When GeH3BCl5NSi (P21/m) is calculated with rVV10, the volume is 19.5 Å³ per atom.
We ran WC on Zn7Se5Te2 (R3m) (remark: doubtful: it includes the strain energy of another functional's geometry) and found that its enthalpy of formation is -0.48 eV/atom.
When Cu3Co4Ni5 (Pmm2) (P = 5 GPa) is calculated with GGA-PBEsol, the N(E) within ~0.4 eV of E_F is 1.294 states/eV per atom, the spin polarization ratio near the Fermi energy is -62.31 % and the maximum site-projected spin moment is 1.663 Bohr magnetons.
We ran HSE06+D3 on Hf2SnS5Se (P3m1) (biaxially strained by +3% in the (0001) plane) and found that its volume is 24.5 Å³ per atom.
When BeHgZn2Te4 (R3m) is calculated with WC, the calculated lowest direct band-gap energy E_dir is 0.526 eV.
When CS2 (Pbcn) (P = 1.5 GPa) is calculated with rVV10, the volume is 22.4 Å³ per atom.
When 4H-SiC (P63mc) is calculated with evGW@r2SCAN, the calculated band gap is 3.45 eV. When SiC (P63mc) is measured, the band gap is 3.26 eV (4H, indirect).
We ran r²SCAN on CrCo2Sn (Fm-3m) (fixed CrRh2Sn cell) and found that its N(E) within ~0.2 eV of E_F is 0.964 states/eV per atom, its ⟨v_F⟩ is 2.156 10⁵ m/s, its spin polarization ratio near the Fermi energy is -8.67 % and its maximum site-projected spin moment is 3.026 Bohr magnetons.
We ran LDA on ordered Bi2S0.5Te2.5 (Cm) and found that its calculated lowest direct band-gap energy E_dir is 0.418 eV.
When Fe3CoPt2 (C2/m) is calculated with GGA-PBEsol, the ρ is 13.57 g/cm³, the mean distance to the closest neighbouring atom is 2.565 Å, the a-axis length is 8.202 Å, the cell length b is 3.713 Å, the cell parameter along the c axis is 5.211 Å and the ∠(a, c) of the conventional cell is 108.0 degrees.
When post-perovskite Al2O3 (P = 3 GPa) is calculated with r²SCAN, the volume is 8.0 Å³ per atom. As measured, Al2O3 (R-3c) at ambient pressure has a volume of 8.47 Å³/atom (diffraction).
We ran HSE06+D3(BJ) on Hf2Sn3Te10 (P-3m1) (biaxially strained by -2% in the (0001) plane) and found that its calculated band gap is 0.00 eV.
When MnAlSi (Pnma) is calculated with HSEsol, the electron effective mass is 0.87 mₑ.
We ran r²SCAN on Lu2OS2 (P21/c) and found that its harmonic average of the effective mass of holes over crystal directions is 0.749 mₑ.
When Li2AgAsI6 (R-3) (P = 6 GPa) is calculated with B3PW91, the calculated band gap is 2.87 eV.
When WGaCl6 (F-43m) is calculated with r²SCAN, the ρ is 3.446 g/cm³, the mean distance to the closest neighbouring atom is 2.460 Å, the a-axis length is 9.650 Å and the ⟨d⟩ from the Ga site to its 12 NNs is 3.413 Å.
When CsHgInF6 (P312) is calculated with GGA-PBEsol, the enthalpy of formation is -2.25 eV/atom.
When K2BaIrO4 (I-4m2) (-1% biaxial strain in the (001) plane) is calculated with HSE, the a-axis length is 6.263 Å, the cell parameter along the c axis is 7.148 Å, the ρ is 5.587 g/cm³, the mean distance to the closest neighbouring atom is 2.219 Å, the shortest Ba–neighbor distance in the first coordination shell is 2.863 Å and the distance from Ba to its farthest first-shell neighbor is 2.863 Å.
When VMnAl2 (P4/mmm) (biaxially strained by -1.5% in the (001) plane) is calculated with GGA-PBEsol, the volume is 13.3 Å³ per atom.
We ran Buckingham (force field) on brookite TiO2 (Pbca) (biaxially strained by +0.75% in the (001) plane) and found that its total energy per atom referenced to zero strain is 1.060 meV atom⁻¹ and its ⟨σ_∥⟩ (tension positive) is 2.141 GPa.
When ScPd2Al3 (P6/mmm) is calculated with optB88-vdW+SOC, the calculated band gap is 0.00 eV.
When TaNbCo4 (F-43m) is calculated with vdW-DF2, the volume is 13.4 Å³ per atom.
When Sn3F8 (P21/c) is calculated with HSE, the calculated band gap is 4.46 eV.
We ran GGA-PBEsol on ErMoN2 (R-3m) (remark: not the ground state) and found that its ρ is 10.74 g/cm³, its mean distance to the closest neighbouring atom is 2.204 Å, its a-axis length is 3.159 Å, its cell parameter along the c axis is 15.63 Å and its ⟨d⟩ from the Er site to its 12 NNs is 2.741 Å.
We ran r²SCAN on ZrTiIr (Imma) (+1% biaxial strain parallel to (001), zero out-of-plane strain) and found that its N(E) within ~0.2 eV of E_F is 0.714 states/eV per atom, its total energy per atom referenced to zero strain is 3.833 meV atom⁻¹ and its ⟨σ_∥⟩ (tension positive) is 3.814 GPa.
We ran SevenNet-0 (machine-learned potential) on Ta4IrMg3 (Pmmm) (remark: without LO-TO splitting) and found that its top zone-centre optical mode is 272 cm^-1.
When MnRhGa (Pnma) is calculated with r²SCAN (remark: not the ground state), the net spin moment is 1.25 μB per atom.
We ran r²SCAN on HfZrWSe6 (P312) and found that its N(E) within ~0.2 eV of E_F is 0.603 states/eV per atom.
When Mn2CrIr2CuGa2 (P-4m2) is calculated with PBEsol+DMFT, the highest long-lived on-site d-electron moment in the paramagnetic (PM) phase is 3.297 Bohr magnetons and the maximum instantaneous local moment of a d shell is 3.514 Bohr magnetons.
We ran MACE-MPA-0 (machine-learned potential) on Cr4Al11 (P-1) and found that its volume is 14.7 Å³ per atom.
We ran AM05 on Fe4Ir8In3Ga (Pm-3m) and found that its N(E) within ~0.4 eV of E_F is 0.915 states/eV per atom, its spin polarization ratio near the Fermi energy is -66.17 % and its maximum site-projected spin moment is 3.163 Bohr magnetons.
We ran r²SCAN on AgCd2InS4 (Cm) and found that its energy at which optical absorption first reaches 10 per micrometre is 3.115 eV, its reflectance (589 nm) is 19.18 %, its n(589 nm) is 2.535, its extinction coefficient at 589 nm is 0.224, its n(193 nm) is 2.167 and its extinction coefficient at 193 nm is 1.548.